DFT results

| Compound | Symmetry | System | Functional | Remark | Result | experiment |
|---|---|---|---|---|---|---|
| Sr2CoGe | R3m | - | r²SCAN | doubtful: differences from other cells or methods may come from unequal k-meshes, smearings or other settings | polycrystalline shear modulus in the Voigt-Reuss-Hill approximation 9.50 GPa; E_Hill 25.56 GPa; C11 63.15 GPa; C12 30.86 GPa; C13 7.63 GPa; C33 42.31 GPa | - |
| C14H12N2O4 | P-1 | - | PBEsol+D3(BJ) | doubtful | mh* (harmonic average over directions) 5.326 m₀ | - |
| InGaF6 | R-3 | - | SevenNet-l3i5 (machine-learned potential) | - | E_f -2.6 eV/atom | - |
| C18H14O2Se2 | P-1 | - | r2SCAN+D3(BJ) | doubtful | electron effective mass m* 1.15 m₀ | - |
| YNi4B | P6/mmm | +1% (0001) biaxial strain, out-of-plane dimension fixed | GGA-PBEsol | - | DOS within ~0.4 eV of EF 0.598 states/eV per atom; total energy per atom referenced to zero strain 2.778 meV atom⁻¹; average of the two in-plane principal stresses (tension taken as positive) 3.753 GPa | - |
| WTl2OF5 | I4mm | - | GGA-PBEsol | - | E_f -2.1 eV/atom | - |
| Mn3Pd7 | C2/m | in the ferromagnetic phase | GGA-PBEsol | - | E_f -0.2 eV/atom | - |
| K2CaMnV2O8 | P-3m1 | - | r²SCAN | - | maximum atom-resolved spin moment 4.464 μB | - |
| silicon(IV) selenide | C2/m | - | SOGGA | - | volume per atom 20 Å^3/atom | SiSe2 (Ibam): volume 28.25 Å³/atom (diffraction) |
| Pb2Cu2CoO2S2 | I4/mmm | - | MACE-MPA-0 (machine-learned potential) | doubtful: it relaxed to a cell whose proportions differ from the given one's by over 8% | lowest zone-center optical phonon frequency (negative if imaginary) -45.22 cm^-1 | - |
| WAlO4 | Cmmm | +0.75% uniaxial strain along [010] | GGA-PBEsol | - | volume per atom 10 Å^3/atom | unstrained WAlO4 (C2/m): volume 9.78 Å³/atom (diffraction) |
| WNi4Al | F-43m | - | GGA-PBEsol | - | lowest zone-center optical phonon frequency (negative if imaginary) -92.06 cm^-1 | - |
| Cu2ZnSiSe2Te2 | C2 | - | HSE | - | calculated band gap 1.4 eV | - |
| CsAgCdS2 | I-4m2 | - | GGA-PBEsol | doubtful | total (electronic + ionic) dielectric constant 14 | - |
| FeNi4 | I4/m | - | BEEF-vdW | doubtful: it includes the strain energy of another functional's geometry | E_f 0.0 eV/atom | - |
| URhSn5 | P4/mmm | - | DFT-LDA | - | E_f -0.2 eV/atom | - |